{"formula": "tetragonal CrCoNi₆", "sg": "I4/mmm", "xc": "PET-OMat-S (machine-learned potential)", "average volume per atom [A^3/atom]": 10.9}
{"formula": "tetragonal HfRh₄In₂Si", "sg": "P4/mmm", "case": "(001)-plane biaxial strain: -2%", "xc": "HSE06", "average volume per atom [A^3/atom]": 15.2}
{"formula": "Ti2SbBi", "sg": "R-3m", "xc": "r2SCAN", "average volume per atom [A^3/atom]": 22.7}
{"formula": "tetragonal BaScSnF", "sg": "P4/nmm", "xc": "SevenNet-0 (machine-learned potential)", "remark": "doubtful: it relaxed to a cell whose proportions differ from the given one's by over 8%", "average volume per atom [A^3/atom]": 27.6}
{"formula": "C4H5F2NO2", "sg": "P21/c", "case": "at 3 GPa", "expt.": "C4H5F2NO2 (P21/c) at ambient pressure: volume = 9.49 Å³/atom (293 K, diffraction)", "xc": "HSE06+D3(BJ)", "average volume per atom [A^3/atom]": 8.0}
{"formula": "tetragonal Sr₄Ir₄Ga₂SiGe", "sg": "I4mm", "case": "ε_[100] = +1.2%, uniaxial", "xc": "PET-OMAD-S (machine-learned potential)", "average volume per atom [A^3/atom]": 22.6}
{"formula": "hexagonal Hf₃Zr₃PtSb₂", "sg": "P6̄2m", "case": "(0001)-plane biaxial strain: +1%", "xc": "MS-B86bl", "average volume per atom [A^3/atom]": 21.6}
{"formula": "NbMo3Se7Te", "sg": "P3m1", "case": "+1% biaxial strain in the (0001) plane", "xc": "r2SCAN+D3(BJ)", "average volume per atom [A^3/atom]": 21.7}
{"formula": "Lu3Co2Zn", "sg": "P4/mmm", "xc": "PET-OMat-S (machine-learned potential)", "average volume per atom [A^3/atom]": 18.8}
{"formula": "paraelectric barium aluminate", "expt.": "volume = 14.88 Å³/atom (diffraction)", "xc": "optPBE-vdW", "average volume per atom [A^3/atom]": 15.3}
{"formula": "MnZn", "sg": "P4/mmm", "expt.": "MnZn (Pm-3m): volume = 14.47 Å³/atom (diffraction)", "xc": "MS-PBEl", "average volume per atom [A^3/atom]": 13.5}
{"formula": "monoclinic MnFeCo₃Ni₂Pd", "sg": "C2/c", "xc": "PBEsol", "average volume per atom [A^3/atom]": 11.3}
{"formula": "hexagonal Y₃Pt₂AuIn₃", "sg": "P6̄2m", "xc": "SevenNet-l3i5 (machine-learned potential)", "average volume per atom [A^3/atom]": 22.5}
{"formula": "monoclinic LiCdI₃", "sg": "C2/m", "case": "ε_[100] = +0.8%, uniaxial", "xc": "HSE06+D3", "average volume per atom [A^3/atom]": 38.2}
{"formula": "tetragonal MnRh₅Cu₂", "sg": "I4/mmm", "case": "(100)-plane biaxial strain: +0.8%", "xc": "PET-OMat-S (machine-learned potential)", "average volume per atom [A^3/atom]": 13.5}
{"formula": "orthorhombic GdRu₂GeC", "sg": "Cmcm", "xc": "PET-OMat-S (machine-learned potential)", "average volume per atom [A^3/atom]": 16.0}
{"formula": "orthorhombic TiCu₆Al", "sg": "Pmm2", "xc": "vdW-DF-C09", "average volume per atom [A^3/atom]": 12.2}
{"formula": "trigonal Mg₆SeS₂Te₃", "sg": "P31m", "xc": "PBEsol", "average volume per atom [A^3/atom]": 28.2}
{"formula": "cubic Ni₃AgO₄", "sg": "Fm3̄m", "xc": "PBE+U", "average volume per atom [A^3/atom]": 12.9}
{"formula": "Sc4ZrNi5", "sg": "P4/mmm", "xc": "PET-MAD-S 1.6 (machine-learned potential)", "average volume per atom [A^3/atom]": 15.8}
{"formula": "trigonal Hf₂Zr₃N₄", "sg": "P3̄m1", "xc": "TM", "average volume per atom [A^3/atom]": 13.1}
{"formula": "FrKAlAgCl6", "sg": "F-43m", "xc": "SCAN", "average volume per atom [A^3/atom]": 26.0}
{"formula": "rhombohedral In₃Ga₄SbAs₆", "sg": "R3m", "case": "(0001)-plane biaxial strain: +1%", "xc": "PET-OMAD-S (machine-learned potential)", "average volume per atom [A^3/atom]": 26.3}
{"formula": "monoclinic MgLa₂FeO₆", "sg": "C2/m", "case": "P = 4 GPa", "xc": "r2SCAN", "remark": "doubtful: the cells may be in different spin or electronic states, so their differences needn't come from the stated change", "average volume per atom [A^3/atom]": 11.3}